ordered Hf0.5Zr0.5O2 in Pmmn, 2:2 superlattice
functional: HSE
calculated band gap Eg: 5.86 eV

AsAuSr in P63/mmc
functional: r²SCAN
lowest optical phonon frequency at Γ (imaginary shown as negative): 51.99 cm-1

zinc-blende cadmium selenide
functional: r²SCAN
mean atomic volume: 28.8 Å^3/atom
measured: CdSe (P63mc): volume 28.05 Å³/atom (diffraction)

orthorhombic copper germanide
functional: HSE
remark: without LO-TO splitting
highest Γ-point phonon frequency: 230 cm-1

BaO4Pb3 in I4mm
functional: GGA-PBEsol
remark: doubtful: it relaxed to a cell whose proportions differ from the given one's by over 8%
mean atomic volume: 20.4 Å^3/atom

Ca2HSb in P4/nmm
functional: HSE
remark: doubtful: it includes the strain energy of another functional's geometry
heat of formation: -0.97 eV per atom

Cu4Ni in I4/m, +2.4% equibiaxial strain in (001), other strain components zero
functional: PET-OMAD-S (machine-learned potential)
lowest optical phonon frequency at Γ (imaginary shown as negative): 149.5 cm-1

Sc4InGaN2 in P-6m2
functional: MS-PBEl
mean atomic volume: 16.7 Å^3/atom